Calculated properties

Cd4SSe2Te (Pma2, No. 28), neutral Te-on-Se antisite (Te(Se)) (site 1 of 2), 32-atom cell
functional: HSE06
average displacement of first-nearest-neighbor atoms away from the defect site: 0.131 angstrom
largest host-atom relaxation distance: 0.131 angstrom

V3B2 (vanadium boride) (P4/mbm, No. 127), Cd at the vanadium position (Cd(V)) (12-fold site), 1 in 18
functional: r²SCAN
mean density of states in a window of roughly ±0.4 eV centred on EF: 0.396 states/eV per atom

Ag3Cu2 (R-3m), Zn substituting for Cu (next to 3 Ag and 9 Cu), 1 in 16
functional: r²SCAN
mean density of states in a window of roughly ±0.4 eV centred on EF: 0.285 states/eV per atom

ScTiCu4Al2 intermetallic (Fddd, No. 70), neutral Sc-on-Al antisite (Sc(Al)), 32-atom cell
functional: PBEsol
mean density of states in a window of roughly ±0.4 eV centred on EF: 0.420 states/eV per atom

IrCo4Ni2 (R3m)
functional: PBEsol
net magnetization: 1.1 μ_B/atom

BaLaBi (I4/mmm), (100) surface, 4.9 Å film
functional: r2SCAN+D4+SOC
mean density of states in a window of roughly ±0.2 eV centred on EF: 1.957 states/eV per atom

Cs2N3Br (P4/mbm, No. 127)
functional: HSEsol
theoretical E_gap: 5.0 eV

AlB2-type niobium diboride, Al at the B position (Al(B)), 12.5% Al
functional: PBEsol
mean density of states in a window of roughly ±0.4 eV centred on EF: 0.339 states/eV per atom

CaCr2Se4 (calcium chromium selenide) (P2/m, No. 10), vanadium at the Cr position (site 2 of 2), 1 in 8
functional: r²SCAN
a-axis length: 6.386 angstrom
lattice constant b: 3.785 angstrom
c-axis lattice parameter: 6.972 angstrom
average distance from the dopant site to its 6 nearest neighbors: 2.575 angstrom
atomic volume change ΔΩ/Ω0: 0.256 %

WMo2Ru3 intermetallic (P-6m2, No. 187), (11-20) face, 5.5 Å film
functional: PET-OMat-S (machine-learned potential)
γ_surf: 2.6 J m⁻²

LaRuIn intermetallic (P-62m, No. 189), (10-10) face, 6.4 Å film
functional: r²SCAN
γ_surf: 1.0 J m⁻²

Ca4Zn3In intermetallic (I4/mmm, No. 139)
functional: r²SCAN
a-axis length: 5.267 angstrom
c-axis lattice parameter: 14.69 angstrom
density: 3.841 g/cc
nearest-neighbor distance averaged over all atoms: 3.193 angstrom
minimum interatomic distance: 3.178 angstrom

Zn4SSe3 (P3m1), (11-20) surface, 7.9 Å film
functional: HSE06
conduction band minimum below the vacuum level: 3.3 eV

Mg3Ag3Zn2 intermetallic (Immm, No. 71)
functional: PET-OMat-S (machine-learned potential)
shear modulus (VRH average): 19.68 GPa
isotropic Young's modulus in the Voigt–Reuss–Hill (VRH) scheme: 53.54 GPa
ν_VRH: 0.360
longitudinal acoustic velocity (polycrystalline average): 3.818 km/s
polycrystalline shear wave velocity: 1.784 km/s
Debye temperature from elastic constants: 229.5 K

Ba2Sr6Au (Fm-3m), (111) surface, 14.1 Å film
functional: PET-OMat-S (machine-learned potential)
γ_surf: 0.2 J m⁻²

La3Sn4Bi (I4/mcm)
functional: r²SCAN
a-axis length: 8.782 angstrom
c-axis lattice parameter: 12.64 angstrom

Ag3ZnIn3 (P63/mmc), (0001) surface, 11.1 Å film
functional: HISS
theoretical E_gap: 0.0 eV

Rb2SbF5 (Cmcm), (001) surface, 10.2 Å film
functional: HISS+SOC
theoretical minimum direct energy gap: 6.188 eV

Fr2ScTlBr6 (francium scandium thallium bromide) (Fm-3m, No. 225)
functional: PBEsol
theoretical largest energy gap near the Fermi level: 2.848 eV
theoretical energy gap between occupied and unoccupied states: 2.848 eV

TaNbVW intermetallic (F-43m, No. 216), (110) face, 11.2 Å film
functional: LDA
mean density of states in a window of roughly ±0.2 eV centred on EF: 1.235 states/eV per atom

TiVW4N6 (titanium vanadium tungsten nitride) (Pm, No. 6)
functional: r²SCAN
a-axis length: 5.685 angstrom
lattice constant b: 2.802 angstrom
c-axis lattice parameter: 7.516 angstrom

tripotassium vanadate (I-42m, No. 121)
functional: r2SCAN+rVV10
cell volume per atom: 20 Å^3/atom
experiment: volume = 17.82 Å³/atom (diffraction)

PbCd3SeTe3 (Pmm2, No. 25), neutral Pb vacancy (V(Pb)), 32-atom cell, from the pure elements
functional: vdW-DF3-opt2
remark: doubtful: it includes the strain energy of another functional's geometry
energy of formation: 1.7 eV

CaLa2CSn (P2/m, No. 10), In at the Sn position (In(Sn)), 1 in 6
functional: r²SCAN
mean density of states in a window of roughly ±0.4 eV centred on EF: 0.443 states/eV per atom

VPd3Cu2 intermetallic, thin film exposing the (101) face, about 13 Å thick ({301} on the underlying tetragonal axes), with Au for the outermost Cu
functional: HISS
theoretical E_gap: 0.0 eV

Ga3Al4N7 (gallium aluminum nitride) (R-3m, No. 166), Zn at the Al position (Zn(Al)) (site 2 of 2), 6.25% Zn
functional: r²SCAN
net spin magnetization integrated over the cell: 1 μ_B
largest atomic spin magnetic moment: 0.157 μ_B

MoPd2 intermetallic (Cmcm, No. 63), (100) face, 8.2 Å film
functional: r²SCAN
work function φ: 5.0 eV

CaPt3P (C2/m), neutral Ca vacancy, 30-atom cell
functional: HSE06
mean density of states in a window of roughly ±0.4 eV centred on EF: 0.324 states/eV per atom

YNbN2 (yttrium niobium nitride) (P6_3/mmc, No. 194)
functional: HSE06
theoretical minimum direct energy gap: 0.758 eV

arsenic(III) selenide (C2/m, No. 12)
functional: GW (G0W0@r2SCAN)
theoretical largest energy gap near the Fermi level: 0.975 eV
theoretical energy gap between occupied and unoccupied states: 0.975 eV
experiment: As2Se3 (amorphous): optical gap = 1.76 eV (Tauc plot)

Zr2TiGe2 (P4/mbm)
functional: r²SCAN
formation energy per atom: -0.8 eV/atom

Sc3Ru2Pt intermetallic (P4/mmm, No. 123), (101) face, 12.2 Å film
functional: r2SCAN+SOC
mean density of states in a window of roughly ±0.2 eV centred on EF: 0.460 states/eV per atom